1. LiBaBi (space group P4/nmm, tetragonal), neutral Bi vacancy defect, 24-site supercell: HSE (remark: doubtful) net spin magnetic moment per cell 0.500 μB, maximum spin magnetic moment on a single atom 0.009 μB
2. GaAl3AsSb3 (space group P3m1, trigonal), neutral Sb-on-As antisite, 32-atom cell, chemical potentials of the pure elements: r²SCAN E_f 0.3 eV
3. Fe4Co8SiGe3 (space group Pm-3m, cubic): PET-OMat-S (machine-learned potential) arithmetic mean of the Voigt and Reuss shear moduli 64.89 GPa, Young's modulus E in the Hill approximation 173.1 GPa, ω_max(Γ) of the simulation cell 314.1 cm-1, excess enthalpy over a mechanical mixture of Fm-3m FeCo2Ge and Fm-3m FeCo2Si 0.288 meV/atom, VRH Poisson's ratio 0.334, aggregate compressional wave velocity VP 5.562 km/s
4. BaCaSbBr (space group R-3m, rhombohedral), neutral Br vacancy defect, 32-atom cell, chemical potentials of the pure elements: SevenNet-0 (machine-learned potential) E_f 2.8 eV
5. Zr8N2O (space group C2/m), (010) surface, 7.6 Å film: r²SCAN average distance from each atom to its closest neighbor 2.169 Å, film thickness (nucleus to nucleus) 7.042 Å, shortest interatomic distance 2.128 Å
6. Ti2In2N(11-20) (space group R-3m, rhombohedral), 6.2 Å thick: HSE mean density of states in a window of roughly ±0.2 eV centred on EF 0.374 states/eV per atom
7. Cr2Si2O7 (space group C2/m, monoclinic), neutral Si vacancy defect, 33-site supercell: r²SCAN+rVV10 (remark: not the ground state) net spin magnetic moment per cell 14 μB, maximum spin magnetic moment on a single atom 2.456 μB
8. ZrTeS4 (space group P2/m, monoclinic), 2D form, 3 ML: EV93 ionization potential (IP) 5.6 eV
9. Cu2SnS2Se(110) (space group Cmc21, orthorhombic), 5.8 Å thick: optB86b-vdW ionization potential (IP) 5.2 eV
10. Ba3Ti2InO9 (space group P-3m1, trigonal), neutral Ti self-interstitial, 30-atom cell, chemical potentials of the pure elements: r²SCAN E_f -3.1 eV
11. Ti3FeIr2 (space group P4/mmm): r²SCAN unit-cell parameter a 2.938 Å, length of lattice vector c 9.851 Å, ρ 11.40 g cm⁻³, average distance from each atom to its closest neighbor 2.618 Å, shortest interatomic distance 2.555 Å
12. Ti4MoAl3 (space group Cm, monoclinic): GGA-PBEsol mean density of states in a window of roughly ±0.4 eV centred on EF 0.844 states/eV per atom
13. HfSiO4 (space group I41/amd, tetragonal): HSE unit-cell parameter a 6.560 Å, length of lattice vector c 5.946 Å, ρ 7.024 g cm⁻³, average distance from each atom to its closest neighbor 1.703 Å, Si–neighbour distance averaged over the 4 closest atoms 1.621 Å [measured: a = 6.581 Å (zircon type (hafnon), synthetic), density 6.97 g/cm³ (zircon type (hafnon), synthetic)]
14. Ag3PS4 (space group Pmn21, orthorhombic), substitutional Bi impurity at the P site, substitution level 1/4: M05 (remark: doubtful) calculated widest DOS gap near the Fermi level EF 1.943 eV [measured: undoped Ag3PS4 (Pmn21): optical gap 2.43 eV (at room temperature, by diffuse reflectance)]
15. Y2BiO2 (space group I4/mmm, tetragonal): HISS mean density of states in a window of roughly ±0.4 eV centred on EF 0.104 states/eV per atom
16. Sc3GeTe2(010) (space group C2/c, monoclinic), 6.0 Å thick: SOGGA mean density of states in a window of roughly ±0.2 eV centred on EF 0.596 states/eV per atom
17. Cd5S3Te2 (space group Imm2, orthorhombic): GGA-PBEsol (remark: doubtful: the gap is so narrow that the bands may be inverted) average electron effective mass 0.06 m₀
18. W2Mo2S7Te (space group Pm, monoclinic), substitutional I impurity at the Te site, substitution level 1/4: PET-OMat-S+D3(BJ) (machine-learned potential) substitution energy E_sub 0.4 eV
19. NbPt3Al2(101) (space group P4/mmm, tetragonal), 13.7 Å thick: HSE work function 4.6 eV
20. LaYPd6 (space group P4/mmm, tetragonal), substitutional Ta impurity at the Y site, substitution level 1/4: SOGGA mean density of states in a window of roughly ±0.4 eV centred on EF 0.320 states/eV per atom
21. InGaP2 (space group Pmc21, orthorhombic): HSE12s calculated energy gap 1.9 eV [measured: InGaP2 (alloy, F-43m): band gap 1.9 eV (295 K)]
22. beta-Mg2SiO4, substitutional Bi impurity at the Si site, substitution level 1/4: r²SCAN-L calculated widest DOS gap near the Fermi level EF 3.165 eV, calculated energy gap between occupied and unoccupied states 0.189 eV [measured: undoped Mg2SiO4 (forsterite, Pnma): band gap 7.8 eV]
23. MnFeCoPd(110) (space group P4mm, tetragonal), 7.7 Å thick: BLYP magnetic moment per atom 2.0 Bohr magnetons per atom
24. Na3Ce2C4O12F (space group P63/mmc, hexagonal): HISS calculated energy gap 6.0 eV
25. Ag2CuAl4 (space group Imm2), (010) surface, 9.6 Å film: r²SCAN (remark: doubtful: the cell's symmetry or starting geometry may have kept it from a lower structure) work function 4.4 eV
26. D4-ordered AgSbTe2(110), 6.0 Å thick: r²SCAN ionization potential (IP) 4.4 eV
27. SnGeC4Si2 (space group I-4, tetragonal): r²SCAN mean atomic volume 12 A^3/atom
28. Ca2Nb2O7 (space group Fd-3m), Sr substituting for Ca, 1 in 8: GW (G0W0 from HSE06) calculated widest DOS gap near the Fermi level EF 3.414 eV, calculated energy gap between occupied and unoccupied states 3.414 eV [measured: undoped Ca2Nb2O7 (phase not stated): band gap 4.3 eV (powder)]
29. Ca2PtO4(100) (space group Pbam, orthorhombic), 14.3 Å thick: GGA-PBEsol electron affinity (EA) 3.7 eV
30. Hf3SnO8 (space group P-43m, cubic): r²SCAN (remark: doubtful: two programs disagree under PBEsol) elastic stiffness coefficient c11 353.6 GPa, elastic stiffness coefficient c12 191.8 GPa, polycrystalline shear wave velocity 2.199 km/s
31. In5AsSb4 (space group I-4), (100) surface, 5.1 Å film: r²SCAN+D4 calculated energy gap 0.5 eV
32. ZnV2O6 (space group C2, monoclinic): HSE calculated widest DOS gap near the Fermi level EF 4.105 eV, calculated energy gap between occupied and unoccupied states 4.105 eV [measured: ZnV2O6 (C2/m): band gap 2.09 eV (powder, diffuse reflectance)]